{"formula": "RaLaGaTiO6", "sg": "R3", "xc": "r²SCANh, of the electrons alone, at long wavelengths", "double refraction": 0.034, "real part of the refractive index": 2.204}
{"formula": "CaAu2O4", "sg": "I41/a", "xc": "r²SCANh, of the electrons alone, at long wavelengths", "double refraction": 0.301, "real part of the refractive index": 2.389}
{"formula": "Al2O3", "sg": "Cm", "xc": "r²SCAN, of the electrons alone, at long wavelengths", "double refraction": 0.039, "real part of the refractive index": 1.679, "observed": "Al2O3 (corundum, R-3c): size of the birefringence = 0.008 (ruby and sapphire varieties), refractive index = 1.76 (average value)"}
{"formula": "WO3", "sg": "P63/m", "xc": "r²SCAN+U, of the electrons alone, at long wavelengths", "double refraction": 0.100, "real part of the refractive index": 1.846, "observed": "WO3 (P21/c): size of the birefringence = 0.42 (single crystal, 298 K, maximum birefringence, modified Chaulnes method), refractive index = 2.5 (single crystal, 298 K, mean of principal indices, modified Chaulnes method)"}
{"formula": "Ga3AsP3H3", "sg": "Cmc2_1", "xc": "HSEsol, of the electrons alone, at long wavelengths", "double refraction": 0.006, "real part of the refractive index": 2.763}
{"formula": "Na2B4O7", "sg": "I41cd", "xc": "r²SCAN, of the electrons alone, at long wavelengths", "double refraction": 0.054, "real part of the refractive index": 1.553, "observed": "Na2B4O7 (amorphous): refractive index = 1.5147 (at 589 nm, fused borax glass)"}
{"formula": "Ba3SrSc2Ta2O12", "sg": "P4_2/mcm", "xc": "r²SCAN, of the electrons alone, at long wavelengths", "double refraction": 0.000, "real part of the refractive index": 2.118}
{"formula": "LiH", "sg": "P6_3/mmc", "xc": "r²SCAN, of the electrons alone, at long wavelengths", "double refraction": 0.131, "real part of the refractive index": 1.804, "observed": "LiH (Fm-3m): refractive index = 1.9847 (at 589.2 nm, 298 K, prism refraction)"}
{"formula": "Na5LiAl2F12", "sg": "R3", "xc": "r²SCAN, of the electrons alone, at long wavelengths", "double refraction": 0.000, "real part of the refractive index": 1.361}
{"formula": "BiGaO3", "sg": "Cm", "xc": "r²SCAN, of the electrons alone, at long wavelengths", "double refraction": 0.212, "real part of the refractive index": 2.253}
{"formula": "InAlTe3", "sg": "Cc", "xc": "r²SCANh, of the electrons alone, at long wavelengths", "double refraction": 0.111, "real part of the refractive index": 2.742}
{"formula": "TaVO5", "sg": "P4/n", "xc": "r²SCAN+U, of the electrons alone, at long wavelengths", "double refraction": 0.235, "real part of the refractive index": 2.228}
{"formula": "Cs3As4OCl6F7", "sg": "P1", "xc": "HSE06, of the electrons alone, at long wavelengths", "double refraction": 0.215, "real part of the refractive index": 1.505}
{"formula": "HgZn3Si4As8", "sg": "P-4", "xc": "r²SCANh, of the electrons alone, at long wavelengths", "double refraction": 0.003, "real part of the refractive index": 3.311}
{"formula": "BiMgAlS4", "sg": "P4/nnc", "xc": "r²SCAN, of the electrons alone, at long wavelengths", "double refraction": 0.380, "real part of the refractive index": 2.647}
{"formula": "La2Th3O9", "sg": "I-4m2", "xc": "HSE06, of the electrons alone, at long wavelengths", "double refraction": 0.036, "real part of the refractive index": 2.019}
{"formula": "CuB3P2S2", "sg": "P-4m2", "xc": "HSE06, of the electrons alone, at long wavelengths", "double refraction": 0.064, "real part of the refractive index": 2.753}
{"formula": "MgTe", "sg": "Fm-3m", "xc": "HSE06, of the electrons alone, at long wavelengths", "double refraction": 0.000, "real part of the refractive index": 2.773}
{"formula": "La2Ti2O5S2", "sg": "I4/mmm", "xc": "r²SCAN, of the electrons alone, at long wavelengths", "double refraction": 0.020, "real part of the refractive index": 2.496}
{"formula": "Al2SiO5", "sg": "Cmc2_1", "xc": "r²SCAN, of the electrons alone, at long wavelengths", "double refraction": 0.017, "real part of the refractive index": 1.554, "observed": "Al2SiO5 (sillimanite): refractive index = 1.66 (at 589 nm, mean index); Al2SiO5 (sillimanite, Pnma): size of the birefringence = 0.021 (single crystal, visible)"}
{"formula": "Ti7SiO16", "sg": "R32", "xc": "r²SCANh, of the electrons alone, at long wavelengths", "double refraction": 0.008, "real part of the refractive index": 2.507}
{"formula": "Ga2O3", "sg": "Cmc2_1", "xc": "r²SCAN, of the electrons alone, at long wavelengths", "double refraction": 0.054, "real part of the refractive index": 1.736, "observed": "Ga2O3 (β, C2/m): refractive index = 1.89"}
{"formula": "Hg2Ta2O7", "sg": "Fd-3m", "xc": "r²SCANh, of the electrons alone, at long wavelengths", "double refraction": 0.000, "real part of the refractive index": 2.371}
{"formula": "SrTa2O6", "sg": "P-31m", "xc": "r²SCANh, of the electrons alone, at long wavelengths", "double refraction": 0.277, "real part of the refractive index": 1.903}
{"formula": "BaSr7Ga4Nb4O24", "sg": "P-43m", "xc": "PBE0, of the electrons alone, at long wavelengths", "double refraction": 0.000, "real part of the refractive index": 2.041}
{"formula": "Li4LuSc3C2O4", "sg": "R-3m", "xc": "r²SCAN, of the electrons alone, at long wavelengths", "double refraction": 1.017, "real part of the refractive index": 2.854}
{"formula": "Hg4MoO5", "sg": "P2/c", "xc": "r²SCAN, of the electrons alone, at long wavelengths", "double refraction": 0.808, "real part of the refractive index": 2.587}
{"formula": "BaWNF5", "sg": "P21", "xc": "HSE06, of the electrons alone, at long wavelengths", "double refraction": 0.205, "real part of the refractive index": 1.573}
{"formula": "Ba12Hf6Zr5TiO36", "sg": "P-3m1", "xc": "r²SCAN, of the electrons alone, at long wavelengths", "double refraction": 0.003, "real part of the refractive index": 2.124}
{"formula": "MgNb2O6", "sg": "P4_2/mnm", "xc": "r²SCAN, of the electrons alone, at long wavelengths", "double refraction": 0.109, "real part of the refractive index": 2.324}
{"formula": "Hf2TiO6", "sg": "P2_1/c", "xc": "r²SCAN, of the electrons alone, at long wavelengths", "double refraction": 0.099, "real part of the refractive index": 2.254}
{"formula": "KLiLu2O4", "sg": "P-3m1", "xc": "HSE06, of the electrons alone, at long wavelengths", "double refraction": 0.167, "real part of the refractive index": 1.776}